## WRbF$_{6}$ (space group R$\bar{3}$), using the RbCrF$_{6}$ cell parameters
r2SCAN results
remark: without LO-TO splitting
ω$_{max}$(Γ): 694 1/cm

## GaIn$_{3}$B$_{2}$As$_{6}$ (space group P3m1)
PBEsol results
remark: without LO-TO splitting
ω$_{max}$(Γ): 636 1/cm

## Ta$_{2}$BaO$_{6}$ (space group C2/m)
PET-OMAD-S (machine-learned potential) results
remark: without LO-TO splitting
ω$_{max}$(Γ): 831 1/cm

## rhombohedral WS$_{2}$, +1.2% shear, axes [11$\bar{2}$0] and [1$\bar{1}$00]
HSE06+D3 results
remark: without LO-TO splitting
ω$_{max}$(Γ): 457 1/cm
lab value: WS2 (P63/mmc): highest zone-centre phonon = 438 cm⁻¹ (at 300 K, by infrared reflectance, on a pressed pellet)

## high-pressure clinoenstatite (MgSiO$_{3}$), (001) plane strained biaxially by -1.5%
HSE06 results
remark: without LO-TO splitting
ω$_{max}$(Γ): 1090 1/cm
lab value: unstrained MgSiO3 (R-3): highest zone-centre phonon = 802 cm⁻¹ (powder, 293 K, Raman spectroscopy)

## Zn$_{2}$AuBa (space group R$\bar{3}$m), using the BaPdZn$_{2}$ cell parameters
PBEsol results
remark: without LO-TO splitting
ω$_{max}$(Γ): 182 1/cm

## Li2BaSrSb2 (space group P-3m1)
PBEsol results
remark: without LO-TO splitting
ω$_{max}$(Γ): 351 1/cm

## Hf2GeS4Se2 (space group Cm)
r²SCAN+D3(BJ) results
remark: without LO-TO splitting
ω$_{max}$(Γ): 360 1/cm

## Zn$_{3}$Hg$_{3}$Se$_{4}$Te$_{2}$ (space group Cm)
PET-OMat-S+D3(BJ) (machine-learned potential) results
remark: without LO-TO splitting
ω$_{max}$(Γ): 208 1/cm

## GaAlSb2 (space group P2/m)
r2SCAN results
remark: without LO-TO splitting
ω$_{max}$(Γ): 385 1/cm

## Al$_{4}$InSbAs$_{4}$ (space group R3m)
PBEsol results
remark: without LO-TO splitting
ω$_{max}$(Γ): 372 1/cm

## Mg2SeTe (space group I-42d), +2.4% biaxial strain in the (001) plane
PBEsol results
remark: without LO-TO splitting
ω$_{max}$(Γ): 288 1/cm

## scheelite-type MoCaO$_{4}$ (space group I4$_{1}$/a), +3% [110] uniaxial strain, lateral dimensions fixed
HSE06 results
remark: without LO-TO splitting
ω$_{max}$(Γ): 920 1/cm
lab value: unstrained MoCaO4 (I41/a): highest zone-centre phonon = 877 cm⁻¹ (Raman spectroscopy)

## NiAs-type MgTe (space group P6$_{3}$/mmc), +1.5% shear, axes [1$\bar{1}$00] and [11$\bar{2}$0]
LDA results
remark: without LO-TO splitting
ω$_{max}$(Γ): 310 1/cm

## LaNiSiN (space group P4/nmm)
PBEsol results
remark: without LO-TO splitting
ω$_{max}$(Γ): 742 1/cm

## CsH2I (space group Pmmn)
r²SCAN+D3(BJ) results
remark: without LO-TO splitting
ω$_{max}$(Γ): 4347 1/cm

## Mg3Ni2Cu (space group Cmmm)
EAM (force field) results
remark: without LO-TO splitting
ω$_{max}$(Γ): 310 1/cm

## Au2Ga2GeO6 (space group C2/m), at 9 GPa
HSE06 results
remark: without LO-TO splitting
ω$_{max}$(Γ): 750 1/cm

## RbAlSi (space group P-6m2)
optB88-vdW results
remark: without LO-TO splitting
ω$_{max}$(Γ): 427 1/cm

## AlCuSr$_{2}$ (space group R3m), using the Sr$_{2}$PtAl cell parameters
HSE06 results
remark: without LO-TO splitting
ω$_{max}$(Γ): 249 1/cm

## Cu$_{6}$As$_{2}$O$_{6}$SeS (space group R3)
r2SCAN results
remark: without LO-TO splitting
ω$_{max}$(Γ): 1065 1/cm

## PbGe$_{8}$Si$_{3}$ (space group P3m1)
GFN1-xTB (tight binding) results
remark: without LO-TO splitting
ω$_{max}$(Γ): 365 1/cm

## TaNO (space group C2/m), -1.5% uniaxial strain along [001]
r2SCAN results
remark: without LO-TO splitting
ω$_{max}$(Γ): 970 1/cm
lab value: unstrained TaNO (P21/c): highest zone-centre phonon = 835 cm⁻¹ (powder, Raman at ambient conditions)

## 2H-GaSb
r2SCAN results
remark: without LO-TO splitting
ω$_{max}$(Γ): 224 1/cm
lab value: GaSb (zinc blende, F-43m): highest zone-centre phonon = 225.6 cm⁻¹ (Raman scattering)